- rhombohedral Sb2Te3: HSE06 hybrid DFT calculated energy gap 0.43 eV [lab value: band gap 0.3 eV (rhombohedral)]
- ScO(OH) in R3m: GW (G0W0 from r²SCAN) calculated energy gap 7.86 eV
- Sc3BBi in Pm-3m: r2SCAN meta-GGA calculated energy gap 0.00 eV
- PbVO4 in I4_1/amd: HSE06 hybrid DFT calculated energy gap 0.00 eV
- BaPb2As2 in P-3m1: HSE06 hybrid DFT calculated energy gap 0.22 eV
- ZrO2 in Pnma: DD-r²SCANH with spin-orbit coupling calculated energy gap 6.60 eV [lab value: ZrO2 (P21/c): band gap 5.5 eV]
- Ta2O3BrCl3 in C2/m: HSE06 hybrid DFT calculated energy gap 3.57 eV
- KN3 in C2/m: HSE06 hybrid DFT calculated energy gap 5.29 eV
- Cs2TeS2 in Imm2: HSE06 hybrid DFT calculated energy gap 1.85 eV
- Li2WO4-IV: r²SCAN+rVV10 calculated energy gap 4.19 eV [lab value: Li2WO4 (R-3): optical gap 4.1 eV (direct allowed Tauc fit, UV-Vis Kubelka-Munk Tauc plot)]
- Be2P2O7 in C2/m: HSE06 hybrid DFT calculated energy gap 8.04 eV
- Cs2AuCl in P4/mmm: r²SCAN+rVV10 calculated energy gap 1.85 eV
- PbIn2Se4 in R-3m: r²SCAN+rVV10 calculated energy gap 0.37 eV
- MgAgAs in F-43m: HSE06 hybrid DFT calculated energy gap 0.20 eV
- K2NaH3 in P-3m1, start: r²SCAN: GW (G0W0 from r²SCAN) calculated energy gap 6.17 eV
- VSbO4 in I4_1/amd: r²SCAN+rVV10 calculated energy gap 1.55 eV
- HP3-SiS2: HSE06 hybrid DFT calculated energy gap 4.20 eV
- Cu3PoS3Cl in R3m: HSE06 hybrid DFT calculated energy gap 1.71 eV
- Cd2SCl2 in I-4m2: r²SCAN+D4 calculated energy gap 2.59 eV
- Bi2Te2S in R-3m: HSE06+D3 calculated energy gap 0.44 eV [lab value: band gap 0.22 eV (polycrystal, from the Seebeck coefficient against temperature)]
- KLiSeO3 in Cc: evGW0 calculated energy gap 8.33 eV
- AlTe in P6_3/mmc: HSE06 with spin-orbit coupling calculated energy gap 1.27 eV
- InHfF7 in Cmcm: HSE06 hybrid DFT calculated energy gap 7.39 eV
- LiGe in I4mm: r2SCAN meta-GGA calculated energy gap 0.00 eV